## Pb3SnSSe3 [Pmm2], neutral S_i, 32-atom cell
hybrid DFT (HSE06) results
calculated widest gap near the Fermi level: 0.651 eV
calculated gap between filled and empty levels: 0.651 eV

## ordered Ga0.875Al0.125Te0.375Se0.625 [P3m1], Br_Se (site 2 of 5), 1 in 15
HSE06+D3(BJ) results
remark: doubtful
calculated widest gap near the Fermi level: 0.667 eV
net spin moment of the cell: 1 μB

## Ba2BiTaO6 [C2/m]
DFT-LDA results
calculated widest gap near the Fermi level: 2.387 eV
calculated gap between filled and empty levels: 2.387 eV
measured: Ba2BiTaO6 (R-3): band gap 3.2 eV (film, 40 nm, optical absorption)

## MgSe (magnesium selenide) [R3m]
hybrid DFT (HSE06) results
calculated widest gap near the Fermi level: 3.633 eV
calculated gap between filled and empty levels: 3.633 eV
measured: MgSe (zinc blende, F-43m): band gap 4.05 eV (300 K)

## MgSe2 [Pnnm], neutral v_Mg, 24-atom cell
hybrid DFT (HSE06) results
remark: doubtful: the moment doesn't fit the electron count, so bands are partly filled on this k-mesh
calculated widest gap near the Fermi level: 1.491 eV
calculated gap between filled and empty levels: 0.000 eV
net spin moment of the cell: 1.25 μB
largest spin moment on one atom: 0.110 μB

## ordered W0.25Mo0.75S0.5Se1.5 [Pm], Cr_Mo (site 2 of 3), 1 in 6
DFT (PBEsol) results
calculated widest gap near the Fermi level: 0.777 eV
calculated gap between filled and empty levels: 0.777 eV

## PdS (palladium monosulfide) [P42/mmc], Se_S, 6.25% Se
ωB97X results
calculated widest gap near the Fermi level: 5.237 eV
calculated gap between filled and empty levels: 5.237 eV
measured: undoped PdS (P42/m): band gap 1.6 eV

## Hf2ZrS4Se2, ultrathin sheet
hybrid DFT (HSE06) results
calculated widest gap near the Fermi level: 1.826 eV
calculated gap between filled and empty levels: 1.826 eV

## K2B2ZrO6 [R-3m], Ca_K, 1 in 8
revPBE0 results
calculated widest gap near the Fermi level: 4.425 eV
calculated gap between filled and empty levels: 1.790 eV
net spin moment of the cell: 1 μB
largest spin moment on one atom: 0.500 μB

## RbKMgH4 [I4mm], neutral K-on-Rb antisite, 63-atom cell
hybrid DFT (HSE06) results
calculated widest gap near the Fermi level: 4.434 eV
calculated gap between filled and empty levels: 4.434 eV

## baddeleyite-type titanium(IV) oxide, Ge_O (3-fold site), 6.25% Ge
hybrid DFT (HSE06) results
calculated widest gap near the Fermi level: 2.028 eV
calculated gap between filled and empty levels: 0.517 eV
net spin moment of the cell: 2 μB
largest spin moment on one atom: 0.744 μB
measured: TiO2 (TiO2(B)): band gap 3.0 eV (n-type)

## In2Ga2Al3As7 [Cm], P_As (site 3 of 4), 1 in 14
WC results
calculated widest gap near the Fermi level: 0.729 eV
calculated gap between filled and empty levels: 0.729 eV